Computed values

Experiment gives ZnSe (F-43m) a volume of 22.55 Å³/atom (diffraction). At the vdW-DF3-opt1 level, ZnSe (zinc monoselenide) (Cmc2₁, no. 36) shows an atomic volume of 22.2 Å3/atom.
At the r²SCAN level, NiPd₂ (I4/mmm, no. 139) (+3% strain applied along the [001] axis) shows an atomic volume of 13.7 Å3/atom.
According to PBEsol, Rb₂Mg₂SbBi (P4mm, no. 99) has an atomic volume of 34.2 Å3/atom.
At the r²SCAN level, HfBa₂O₄ (Pbam, no. 55) shows an atomic volume of 16.8 Å3/atom.
According to r2SCAN+SOC, CdPt₂ (P3̄m1, no. 164) has an atomic volume of 16.3 Å3/atom.
According to r²SCAN, MoSe₂ (molybdenum(IV) selenide) (Pnnm, no. 58) has an atomic volume of 19.4 Å3/atom.
Experiment gives ScAlO3 (Pnma) a volume of 9.30 Å³/atom (293 K, diffraction). At the PET-OMat-S (machine-learned potential) level, ScAlO3 (R3c) shows an atomic volume of 10.0 Å3/atom.
At the LDA level, Cu₂Hf (P6/mmm, no. 191) shows an atomic volume of 13.9 Å3/atom.
According to LDA, BiMoAs (Cmc2₁, no. 36) has an atomic volume of 20.0 Å3/atom.
At the LDA level, CaNa₂Cl₄ (Cmmm, no. 65) shows an atomic volume of 23.3 Å3/atom.
According to r2SCAN+D3(BJ)-ATM, SnSrSb₂O₈ (C2/m, no. 12) has an atomic volume of 14.9 Å3/atom.
According to r²SCAN, Al₇PAs₅Sb (R3m, no. 160) has an atomic volume of 23.4 Å3/atom.